With r2SCANh, we obtain for CdLiRbO2 (space group C2/m) (+1% equibiaxial strain in (001)) a calculated band gap of 2.43 eV.

With MS1, we obtain for OsSrBaH6 (space group F-43m) a volume of 13.5 Å³/atom.

Experimentally, Nb6.5Ni6.5 (alloy, R-3m) has a formation enthalpy of -293.8 kJ/mol, or -0.2342 eV/atom (calorimetry). Calculations on NiNb (space group P4/mmm) with LDA yield an energy of formation of -0.15 eV/atom.

Calculations on Al2PtRh (space group Pmmm) with MACE-MPA-0 (machine-learned potential) yield an energy of formation of -1.01 eV/atom.

Calculations on RbLiZnS2 (space group C2/c) (+4.5% biaxial strain in the (100) plane, other dimensions held) with HISS yield a calculated band gap of 3.85 eV.

With PBEsol, we obtain for GaCo2Sr2Ge (space group P4mm) (at the lattice parameters of Sr2Ir2GaGe) a mean distance to the nearest neighbour of 2.627 Å and a mean distance from the Co site to its 4 nearest neighbours of 2.391 Å.

With PET-MAD-S 1.6 (machine-learned potential), we obtain for BiSbF6 (space group Amm2) (remark: doubtful: the cell and its end members may not have kept one structure) an energy of mixing from BiF3 and SbF3 in the Cmcm structure of 9.824 meV/atom.

With HSE06, we obtain for Ba5SSe4 (space group Immm) (+2.4% uniaxial strain along [010]) a calculated band gap of 2.87 eV.

Calculations on CdCl3 (space group C2) with AM05 (remark: doubtful: it includes the strain energy of another functional's geometry) yield an energy of formation of -0.74 eV/atom.

With MACE-MPA-0 (machine-learned potential), we obtain for Mn3CrMo2 (space group R-3m) a volume of 12.8 Å³/atom.

Calculations on LaKGe2O6 (space group Imm2) with LDA yield a lowest optical phonon at the zone centre (negative if imaginary) of 55.86 cm⁻¹.

With SOGGA, we obtain for BSi2As (space group I-42d) an energy of formation of -0.06 eV/atom.

Calculations on ZnBa2AsSb (space group P21/m) with HSE06 yield a lattice constant a of 7.942 Å, a lattice constant b of 4.638 Å, a lattice constant c of 10.05 Å, a density of 5.025 g/cm³, a mean distance to the nearest neighbour of 2.765 Å and a β of the conventional cell of 106.7 °.

With EAM (force field), we obtain for PdMg5 (space group P4/mmm) (remark: doubtful: it relaxed to a cell whose proportions differ from the given one's by over 8%) a bulk modulus of 44 GPa.

Calculations on CH3Cl (space group Cmc21) (under 3 GPa) with r2SCAN+D3(BJ) yield a lowest optical phonon at the zone centre (negative if imaginary) of 110.5 cm⁻¹.

Calculations on Sn3Pb7 (space group C2/m) with HSE06 yield a volume of 29.9 Å³/atom.

Calculations on Mo2HfN (space group Cmmm) with LDA yield an energy of formation of -0.77 eV/atom.

With r2SCAN, we obtain for AuMoTi2 (space group Ama2) (remark: doubtful: the average over energy may be far from the value at the Fermi level itself, and can even change the other way) a density of states within about 0.2 eV of the Fermi level of 0.704 states/eV per atom.

As measured, SiC (R3m) at ambient pressure has a volume of 10.33 Å³/atom (diffraction). Calculations on SiC (space group Cm) (at 3 GPa) with PBEsol yield a volume of 10.3 Å³/atom.

With PBEsol, we obtain for Sn2NbHf3 (space group Amm2) (remark: doubtful: it relaxed to a cell whose proportions differ from the given one's by over 8%) a density of states within about 0.4 eV of the Fermi level of 0.769 states/eV per atom, a shear modulus (Hill average) of 48.98 GPa, a Young's modulus (Hill average) of 130.6 GPa, a highest zone-centre vibration of the computed cell of 191.6 cm⁻¹, an energy of mixing from Nb2Sn and Hf2Sn in the I4/mmm structure of 25.26 meV/atom and a Poisson's ratio (Hill average) of 0.333.

Calculations on omega-titanium (+1.5% [0001] uniaxial strain) with r2SCAN (remark: without LO-TO splitting) yield a top optical phonon of 230 cm-1.

Calculations on Al5Co (space group Pmmm) with EAM (force field) yield a volume of 15.6 Å³/atom.

With PET-OMAD-S (machine-learned potential), we obtain for Al2PtV (space group P4/mmm) an elastic constant C44 of 99.37 GPa, a Poisson's ratio (Hill average) of 0.308, a longitudinal speed of sound in a polycrystal of 5.467 km/s, a transverse speed of sound in a polycrystal of 2.877 km/s and an elastic Debye temperature of 396.7 K.

With BLYP, we obtain for InNiRuSc (space group F-43m) a bulk modulus of 121 GPa.

When Zn4CdS5 (alloy, F-43m) is measured, the band gap is 3.25 eV (film, 190 nm, optical absorption). With RS-DDH, we obtain for Zn4CdS5 (space group R3m) a calculated band gap of 2.94 eV.

With PBEsol, we obtain for Zn4As2IBr (space group I-4) (+1.6% biaxial strain in the (100) plane, other dimensions held) (remark: without LO-TO splitting) a top optical phonon of 286 cm-1.

With PET-OMat-S (machine-learned potential), we obtain for Sn2Cd3SSe4 (space group Imm2) (remark: without LO-TO splitting) a top optical phonon of 274 cm-1.

With HSE06, we obtain for SnCdNa2Te4 (space group I-4) a lattice constant a of 7.180 Å, a lattice constant c of 11.99 Å, a density of 4.230 g/cm³, a mean distance to the nearest neighbour of 2.855 Å and a mean distance from Na to its 4 nearest neighbours of 3.117 Å.

With AM05, we obtain for InTaTe4 (space group P2/c) an energy of formation of -0.13 eV/atom.

With r2SCAN, we obtain for TiNbC2 (space group P4/mmm) (at the lattice parameters of ZrTiC2) a mean distance to the nearest neighbour of 2.264 Å and a mean distance from the Nb site to its 6 nearest neighbours of 2.271 Å.

Calculations on AuPd3 (space group R-3m) with PET-OMat-S (machine-learned potential) yield a volume of 15.9 Å³/atom.

Calculations on Ir5Co3Nb4 (space group P2/m) with r2SCAN (remark: doubtful) yield a highest zone-centre vibration of the computed cell of 346.3 cm⁻¹.